Relaxed structures from a DFT study of Mn on Ti's site in BaTiO3 (R3m)

They can include metastable forms and reference structures, such as a clean host or a free molecule. Learned potentials proposed many of the starting structures, and made any amorphous part.

A periodic cell (Ba12MnO36Ti11, charge +1, net moment 4 μB), relaxed in DD-RSH-CAM with forces of up to 0.19 eV/Å left:
60
Lattice="-5.6797 6.5584 -4.6628 2.8399 8.198 4.6628 5.6797 6.5584 -4.6628" pbc="T T T"
Ba -0.005 9.85 -7
O -2.858 9.772 -6.87
O 2.841 9.802 -6.887
O 1.436 17.236 -6.89
O -1.354 12.31 -6.806
O 1.305 12.379 -6.838
O -0.005 14.628 -6.808
Mn -0.028 12.962 -5.738
Ba -2.818 11.453 -4.683
Ba 2.796 11.476 -4.699
Ba 2.833 21.279 -4.656
O 1.367 9.037 -4.558
O -0.005 11.49 -4.597
O -1.416 13.95 -4.582
O 4.22 13.965 -4.566
O 2.827 16.334 -4.556
Ba 0.028 16.408 -4.631
O -2.842 6.503 -4.54
O 2.849 6.498 -4.541
O -1.375 9.031 -4.543
O 4.302 9.061 -4.539
O 1.445 13.933 -4.53
O 1.379 18.867 -4.541
Ti 5.658 9.931 -3.656
Ti -0.003 9.706 -3.561
Ti 2.838 14.743 -3.627
Ba 2.835 8.152 -2.361
Ba -2.842 8.172 -2.334
O 0 8.199 -2.269
Ba 0.005 13.094 -2.338
Ba 5.691 13.135 -2.346
O -1.376 5.77 -2.226
O 1.365 5.771 -2.226
O 4.267 10.625 -2.229
O -1.463 10.677 -2.226
O 1.48 10.662 -2.231
O 2.871 13.03 -2.221
O -2.839 13.062 -2.223
O -1.38 15.578 -2.212
O 1.374 15.585 -2.209
O 4.312 15.592 -2.22
Ti -0.01 6.517 -1.29
Ti 2.859 11.431 -1.311
Ti -2.845 11.46 -1.3
Ti -0.003 16.353 -1.277
Ti 5.686 16.388 -1.297
Ba -0.002 9.823 -0.02
Ba 2.843 14.717 -0.044
O -0.003 4.924 0.063
O 1.479 7.405 0.099
O 2.865 9.779 0.106
O -1.376 12.307 0.114
O 1.38 12.302 0.103
O 4.314 12.3 0.113
O 1.344 2.471 0.173
Ti 2.853 8.182 1.032
Ti 0.016 13.074 1.022
Ti 5.67 13.082 1.042
Ba 2.844 11.44 2.302
O 1.385 9.041 2.435

A periodic cell (Ba12MnO36Ti11, charge -3, net moment 4 μB), relaxed in DD-RSH-CAM with forces of up to 0.15 eV/Å left:
60
Lattice="-5.6797 6.5584 -4.6628 2.8399 8.198 4.6628 5.6797 6.5584 -4.6628" pbc="T T T"
Ba 0.002 9.831 -6.978
O 1.538 12.203 -7.032
O 2.861 9.765 -6.91
O 1.465 17.272 -6.908
Mn 0.004 13.114 -5.813
Ba 5.675 6.562 -4.654
Ba 2.846 11.482 -4.653
O -2.805 6.457 -4.588
Ba 0.014 6.552 -4.65
O 2.818 6.55 -4.625
O -1.421 9.001 -4.587
O 1.382 9.007 -4.568
O 4.267 9.059 -4.597
O 1.527 13.991 -4.553
O 4.25 13.972 -4.581
O 2.857 16.399 -4.595
O -0.015 11.347 -4.518
Ti 2.792 14.818 -3.563
Ti 0.052 9.821 -3.537
Ti 5.634 9.767 -3.527
O 2.815 3.343 -2.374
O 4.153 5.697 -2.392
O 5.676 8.343 -2.362
Ba 0.012 3.287 -2.334
Ba -2.842 8.185 -2.335
Ba 2.829 8.194 -2.327
O 1.409 10.62 -2.272
O 4.225 10.679 -2.281
Ba 0.013 13.12 -2.326
O 2.835 13.059 -2.252
Ba 5.666 13.112 -2.348
O 1.519 15.56 -2.327
O -1.373 5.744 -2.249
O 1.357 5.784 -2.248
O -0.022 8.17 -2.236
O -1.475 10.666 -2.242
O -2.827 13.082 -2.211
O -1.42 15.578 -2.249
O 4.319 15.601 -2.247
Ti -2.843 11.474 -1.266
Ti -0.028 6.513 -1.202
Ti 2.854 11.559 -1.175
Ti -0.002 16.395 -1.168
Ti 5.688 16.353 -1.248
Ba 2.823 4.912 -0.02
O -0.017 4.978 0.048
Ba 0.014 9.824 -0.022
Ba 5.661 9.857 0
O 1.453 12.245 0.029
O 4.215 12.274 -0.002
O 7.074 12.312 0.042
O 1.359 2.544 0.079
O 1.454 7.404 0.117
O 2.839 9.787 0.101
O -1.373 12.28 0.066
O 4.173 7.414 0.154
Ti 2.862 8.217 1.099
Ti -0.076 13.133 1.123
Ti 5.772 13.095 1.169
O 1.397 9.025 2.452
